Q: What does r2SCAN give for hexagonal Al2CaO4?
A: The optical permittivity ε_opt is 2.77, the min. optical phonon freq. is 54 cm^-1, the max. Gamma-point phonon frequency (incl. LO/TO splitting) is 926 cm^-1 and the 1/ε∞ − 1/ε_0 is 0.249.

Task: estimate the r2SCAN result for MgNaF3 [Cmcm].
Answer: optical permittivity ε_opt 1.92, min. optical phonon freq. 110 cm^-1, max. Gamma-point phonon frequency (incl. LO/TO splitting) 604 cm^-1 and 1/ε∞ − 1/ε_0 0.355

Q: What does HSE06 give for NbK2SbO6 [I4/mmm]?
A: The optical permittivity ε_opt is 4.24, the minimum optical phonon frequency at q = 0 is 122 cm^-1, the max. Gamma-point phonon frequency (incl. LO/TO splitting) is 878 cm^-1 and the mean polar phonon frequency is 168 cm^-1.

Q: What does r2SCAN give for K2NaB3F12 [P213]?
A: The optical permittivity ε_opt is 1.66.

Task: estimate the r2SCAN result for defect chalcopyrite Al2CdS4 [I-4].
Answer: optical permittivity ε_opt 4.64, minimum optical phonon frequency at q = 0 90 cm^-1, max. Gamma-point phonon frequency (incl. LO/TO splitting) 502 cm^-1 and mean polar phonon frequency 156 cm^-1

Q: What does r2SCAN give for Tl2SeI2Br4 [I4/m]?
A: The optical permittivity ε_opt is 6.46.

Q: What does r2SCAN give for BiO4I [Pca21]?
A: The optical permittivity ε_opt is 5.34.

Q: What does r2SCAN give for HfKF5 [Cmcm]?
A: The optical permittivity ε_opt is 1.99, the minimum optical phonon frequency at q = 0 is 33 cm^-1 and the max. Gamma-point phonon frequency (incl. LO/TO splitting) is 606 cm^-1.

Q: What does r2SCAN give for SbSeI [Pnma]?
A: The optical permittivity ε_opt is 9.77.

Task: estimate the r2SCAN result for As2Te2S [R-3m].
Answer: optical permittivity ε_opt 28.20

Q: What does r2SCAN give for InTlS2 [Fd-3m]?
A: The optical permittivity ε_opt is 11.16.
In the lab, InTlS2 (C2/c) shows an electronic permittivity of 6.55 (in the basal plane, 300 K, Wemple-DiDomenico fit to the visible and near-infrared index).

Q: What does r2SCAN give for CuScC2N4 [R-3m]?
A: The optical permittivity ε_opt is 5.12.

Task: estimate the r2SCAN result for Sc2NaRbO4 [P2/m].
Answer: optical permittivity ε_opt 3.66

Q: What does r2SCAN give for CsH2F3 [C2]?
A: The optical permittivity ε_opt is 1.87, the minimum optical phonon frequency at q = 0 is 50 cm^-1, the max. Gamma-point phonon frequency (incl. LO/TO splitting) is 2691 cm^-1 and the mean polar phonon frequency is 87 cm^-1.

Task: estimate the r2SCAN result for Hf(CN2)2 [C2/c].
Answer: optical permittivity ε_opt 4.22

Q: What does r2SCAN give for PbGeBr2Cl2 [Pm]?
A: The optical permittivity ε_opt is 4.46.

Q: What does r2SCAN give for Na2CO3 [Pmmn]?
A: The optical permittivity ε_opt is 2.08, the min. optical phonon freq. is 9 cm^-1 and the max. Gamma-point phonon frequency (incl. LO/TO splitting) is 1596 cm^-1.

Q: What does r2SCAN give for MgTa2O6 [P42/mnm]?
A: The optical permittivity ε_opt is 4.69, the minimum optical phonon frequency at q = 0 is 25 cm^-1 and the max. Gamma-point phonon frequency (incl. LO/TO splitting) is 891 cm^-1.

Q: What does r2SCAN give for NbO4Cl [P21]?
A: The optical permittivity ε_opt is 4.62.

Task: estimate the r2SCAN result for wolframite-type WMgO4 [P2/c].
Answer: optical permittivity ε_opt 4.10, minimum optical phonon frequency at q = 0 98 cm^-1, max. Gamma-point phonon frequency (incl. LO/TO splitting) 924 cm^-1 and mean polar phonon frequency 303 cm^-1

Task: estimate the HSE06 result for CuSbTe2 [P3m1].
Answer: optical permittivity ε_opt 25.38, minimum optical phonon frequency at q = 0 22 cm^-1 and max. Gamma-point phonon frequency (incl. LO/TO splitting) 174 cm^-1

Task: estimate the r2SCAN result for ZrHfBa2O6 [P4/mmm].
Answer: optical permittivity ε_opt 4.41, minimum optical phonon frequency at q = 0 85 cm^-1, max. Gamma-point phonon frequency (incl. LO/TO splitting) 727 cm^-1 and mean polar phonon frequency 139 cm^-1

Q: What does r2SCAN give for ZrNCl [P4/nmm]?
A: The optical permittivity ε_opt is 5.53, the minimum optical phonon frequency at q = 0 is -59 cm^-1 and the max. Gamma-point phonon frequency (incl. LO/TO splitting) is 716 cm^-1.
In experiments on ZrNCl (R-3m), the electronic permittivity is 5 (in the basal plane, optical reflectivity).

Task: estimate the r2SCAN result for TiHf7Ba8O24 [C2/m].
Answer: optical permittivity ε_opt 4.51, minimum optical phonon frequency at q = 0 76 cm^-1, max. Gamma-point phonon frequency (incl. LO/TO splitting) 819 cm^-1 and mean polar phonon frequency 131 cm^-1